Simulation summary

1. AlW [P4/mmm]: PBEsol+SOC density of states within about 0.2 eV of the Fermi level 0.566 states/eV per atom, mean Fermi velocity 7.259 10⁵ m/s
2. InBSb2 [P3m1]: PBE density of states within about 0.2 eV of the Fermi level 0.271 states/eV per atom, mean Fermi velocity 4.260 10⁵ m/s
3. CdFeMg<sub>2</sub>O<sub>4</sub> [P4/mmm], external pressure of 7.5 GPa: PBEsol change in volume -5.900 %
4. S<sub>5</sub>SeZn<sub>6</sub> [P3m1]: PET-MAD-S 1.6 (machine-learned potential) formation energy -0.99 eV per atom
5. Cu<sub>2</sub>Se<sub>2</sub>Tl [I4/mmm]: PET-OMat-S (machine-learned potential) lowest optical phonon at the zone centre (negative if imaginary) 32.66 cm⁻¹
6. Al<sub>2</sub>HfMgO<sub>6</sub> [Imm2]: PBE0@PBE theoretical band gap 6.50 eV
7. GeHgTe<sub>2</sub> [R-3m]: PBEsol volume 26.2 Å³ per atom
8. Al<sub>4</sub>In<sub>2</sub>N<sub>5</sub>P [P3m1]: r²SCAN theoretical band gap 0.00 eV
9. CoFeSi<sub>4</sub> [R-3m], external pressure of 15 GPa: optB88-vdW density of states within about 0.2 eV of the Fermi level 0.551 states/eV per atom
10. zinc-blende AlAs: PET-OMAD-S (machine-learned potential) volume 22.9 Å³ per atom; vs experimental value: volume 22.67 Å³/atom (diffraction)
11. HfWSi4 [F222]: MACE-MPA-0 (machine-learned potential) (remark: without LO-TO splitting) highest zone-center phonon 343 cm⁻¹
12. ReRh<sub>3</sub> [P6<sub>3</sub>/mmc]: r²SCAN (remark: doubtful: it includes the strain energy of another functional's geometry) formation energy -0.08 eV per atom